Computed values

LDA gives MgSiO3 [C2/m] a computed band gap of 4.4 eV. In experiments on MgSiO3 (enstatite, Pbca), the band gap is 8.8 eV (300 K, normal-incidence specular reflectance).

PBE0@PBE predicts that a (1 1 0)-oriented surface of Pb3SeTe2 [I4/mmm] (d_slab = 6.3 Å) has an ionization potential of 4.9 eV.

PBE+D3(BJ) gives GaInSe2 [P3m1] a computed band gap of 0.3 eV.

r²SCAN gives Cu substituting for Ni in NiO [R-3m] (1 in 14) a substitution energy of 1.4 eV.

PBE predicts that antimony substituting for germanium (SbGe) (site 1 of 3) in Ge3Si3N8 [Cc] (1 out of 6) has a lattice constant a of 8.234 Å, a lattice constant b of 14.13 Å, a lattice constant c of 5.834 Å, a mean distance from the doped site to its 4 nearest neighbours of 2.073 Å and a change in volume per atom of 3.498 %.

PBEsol predicts that the neutral oxygen vacancy (VO) (site 1 of 4) in Zn3MgO4 [P3m1] (32-atom supercell) has a mean outward shift of the defect site's first shell of neighbours of -0.099 Å and a largest shift of a host atom of 0.153 Å.

PBEsol gives a (11-20)-oriented surface of NbHfC2 [P-6m2] (d_slab = 4.8 Å) a density of states within about 0.2 eV of the Fermi level of 0.679 states/eV per atom.

PBEsol gives a (1 1 1)-oriented surface of vacancy-ordered double perovskite SnRb2Cl6 [Fm-3m] (d_slab = 5.8 Å) an ionization potential of 6.9 eV.

r2SCAN+D3(BJ) predicts that a (1 1 1)-oriented surface of Th3Y [Pm-3m] (d_slab = 5.7 Å) has a surface energy of 1.2 J/m2.

PW91 predicts that a neutral native oxygen interstitial (O_i) in antifluorite Li2O (lithium-rich, 48 atoms/cell) (remark: doubtful: it includes the strain energy of another functional's geometry) has a formation energy of 7.3 eV.

SCAN predicts that a (11-20)-oriented surface of Al3As2Sb [P3m1] (d_slab = 10.3 Å) has an electron affinity of 4.5 eV.

PBE predicts that GaIn3As4 [P-43m] has a computed band gap of 0.0 eV. When In0.75Ga0.25As (alloy, F-43m) is measured, the band gap is 0.57 eV (12 K, band-to-band photoluminescence peak).

r²SCAN gives aluminum substituting for silicon (AlSi) (site 2 of 6) in Si6GeCSn4 [Pm] (doped with 8.33% aluminum) a lattice constant a of 5.735 Å, a lattice constant b of 3.834 Å, a lattice constant c of 12.27 Å, a mean distance from the doped site to its 4 nearest neighbours of 2.452 Å and a change in volume per atom of 0.942 %.

PBEsol predicts that a (1 1 0)-oriented surface of Nb (d_slab = 18.5 Å) has a mean distance to the nearest neighbour of 2.790 Å, a distance between the film's outermost nuclei of 16.00 Å and a shortest distance between two atoms of 2.753 Å.

LDA gives TaAlO4 [I-4m2] a volume of 11 Å³/atom. As measured, TaAlO4 (C2/m) has a volume of 11.73 Å³/atom (diffraction).

PW91 predicts that Al2Ga2InSc3O12 [R3] has an electron effective mass of 0.43 m_e.

PBEsol predicts that a neutral Se-on-S antisite in Hf3ZrSi4Se2S2 [Cm] (48-atom cell) has a computed gap between filled and empty levels of 0.000 eV.

MACE-MPA-0 (machine-learned potential) gives NiCoGeSi [P21/m] a lowest optical phonon at the zone centre (negative if imaginary) of 123.5 cm⁻¹.

PBE+D4 gives a (11-20)-oriented surface of wurtzite InP (d_slab = 8.4 Å) an ionization potential of 5.4 eV. Experiment gives InP (phase not stated) an ionisation energy of 5.69 eV (photothreshold).

r2SCAN+rVV10 gives the (110) surface of rock-salt PbSe [Fm-3m] (8.8 Å film) an electron affinity of 3.4 eV. In the lab, PbSe (Fm-3m) shows an electron affinity of 4.2 eV.

SevenNet-l3i5 (machine-learned potential) gives In5Sb4Bi [R3m] a volume of 37 Å³/atom.

PBE+D3 gives a 2D form of Sb4Se3Te3 [C2/m] (layer count 2) an electron affinity of 4.3 eV.

MEAM (force field) gives the (001) surface of Pd [Fm-3m] (7.8 Å film) a surface energy of 1.7 J/m2. When Pd (fcc, Fm-3m) is measured, the mean surface energy is 2.1 J/m².

optB88-vdW gives a (1 0 0)-oriented surface of Cu2SrSb2 [P4/nmm] (d_slab = 6.8 Å) (remark: doubtful: it includes the strain energy of another functional's geometry) a surface energy of 0.7 J/m2.

PBE predicts that the (11-20) surface of In2GaPAs2 [P3m1] (6.3 Å film) has an ionization potential of 5.1 eV.

LDA gives a 2D form of 2H-WSSe (layer count 2) an electron effective mass of 0.28 m_e.

PET-MAD-S 1.6 (machine-learned potential) gives InBP2 [R3m] a bulk modulus of 88 GPa.

LDA gives a sheet of Bi3SbTe6 [Cm] (1 layer) an electron affinity of 4.4 eV.

PBEsol predicts that the (110) surface of AuIn [P4/mmm] (7.8 Å film) has a surface energy of 0.5 J/m2.

PBE gives a (1 1 1)-oriented surface of strontiofluorite (SrF2) (d_slab = 10.0 Å) an ionization potential of 7.7 eV. When SrF2 (Fm-3m) is measured, the ionisation energy is 10.96 eV (printed as work function, counted from valence band top).

AM05 predicts that SiGe3 [P3m1] (remark: doubtful: it includes the strain energy of another functional's geometry) has a formation energy of 0.0 eV/atom.

r²SCAN predicts that Fe6AlAsN2 [I-42m] has a density of states within about 0.2 eV of the Fermi level of 0.619 states/eV per atom, a spin polarisation near the Fermi level of -48.81 % and a largest spin moment on one atom of 2.011 μB.